PBEsol predicts that MgZn3STe2Se (Pmm2) has a longitudinal sound velocity v_l (polycrystalline) of 4.144 km s⁻¹, an aggregate shear-wave velocity V_S of 2.132 km s⁻¹ and a θ_D from elastic constants of 242.4 K.
r2SCAN gives orthorhombic AlYO3 (remark: without LO-TO splitting) a highest Γ-point phonon frequency of 737 cm-1.
PBEsol gives Rh3Al5 (Cmm2) a min. optical phonon freq. at Γ (imag. as negative) of -71.13 cm-1.
PET-OMat-S (machine-learned potential) gives In3GaPSb3 (R3m) (at 2 GPa) (remark: without LO-TO splitting) a highest Γ-point phonon frequency of 298 cm-1.
PBEsol gives Ga5InPAs5 (No. 156) (remark: doubtful: the gap is so narrow that the bands may be crossed or inverted) a calculated band gap E_g of 0.09 eV.
optB88-vdW predicts that ordered YInSe2.5S0.5 (No. 8) has a mean atomic volume of 28.7 A^3/atom.
MACE-MPA-0 (machine-learned potential) predicts that the cadmium copper oxide Cd2Cu5O7 (No. 160) (remark: without LO-TO splitting) has a highest Γ-point phonon frequency of 527 cm-1.
r2SCAN gives K2HfTeO6 (Fm-3m) (+2.4% uniaxial strain along [001]) a mean atomic volume of 13.1 A^3/atom.
HSE06 predicts that ScZrN2 (P4/mmm) (-1.5% uniaxial strain along [110]) has a mean atomic volume of 11.4 A^3/atom.
PET-OMat-S (machine-learned potential) gives Zn3Sn2SiP6 (C2) a mean atomic volume of 21.8 A^3/atom.
r2SCAN gives NbP2 (C2/m) (+1% biaxial strain in the (001) plane, other dimensions held) a min. optical phonon freq. at Γ (imag. as negative) of 171.0 cm-1.
MACE-MPA-0 (machine-learned potential) gives AgLu2P2O (No. 12) (remark: without LO-TO splitting) a highest Γ-point phonon frequency of 460 cm-1.
MACE-MPA-0 (machine-learned potential) predicts that ordered HgSe0.25Te0.75 (No. 156) has a mean atomic volume of 35.6 A^3/atom.
HSE06 predicts that HfSiO4 (I41/amd) has a calculated band gap E_g of 7.24 eV. In the lab, HfSiO4 (amorphous) shows a band gap of 6.0 eV.
r2SCAN gives Zn2CdS2Te (No. 44) an electron effective mass m* of 0.14 m_0.
rVV10 predicts that GeZr4S3Se7 (P3m1) has a C44 of 8.45 GPa and a ν_H of 0.265.
MS2 predicts that Au2Rb2Cs2HCl (No. 10) has a calculated band gap E_g of 2.26 eV.
PBE0 predicts that ScSbO3 (No. 160) (lattice fixed to that of InSbO3) has a calculated E_g^dir of 5.571 eV.
LDA gives the rubidium yttrium sulfide RbYS2 (No. 166) a mean atomic volume of 25.6 A^3/atom. Measurements on RbYS2 (R-3m) find a volume of 26.95 Å³/atom (302 K, diffraction).
HSE12s predicts that PdRh2 (Immm) has an electronic DOS in a window of about ±0.2 eV centered on the Fermi energy of 1.172 states/eV per atom and a Fermi-surface average of v_F of 3.730 10⁵ m/s.
PBEsol gives the gold chromium oxide AuCrO2 (No. 166) (remark: not the ground state) a mean atomic volume of 11.8 A^3/atom.
AM05 gives the La-Au-Ag-Al compound LaAu2AgAl2 (No. 164) (remark: doubtful: it includes the strain energy of another functional's geometry) an E_form of -0.57 eV atom⁻¹.
HSE06 gives the K-Ag compound KAg2 (No. 74) an electronic DOS in a window of about ±0.2 eV centered on the Fermi energy of 0.314 states/eV per atom, a G_Hill of 10.25 GPa, a modulus of elasticity (Hill average) of 26.89 GPa, a ν_H of 0.312, a longitudinal sound velocity v_l (polycrystalline) of 2.735 km s⁻¹ and an aggregate shear-wave velocity V_S of 1.431 km s⁻¹.
WC predicts that TiFeCoGa (F-43m) (on the lattice of TiFeCoAl) has a net spin moment of 0.00 μB per atom.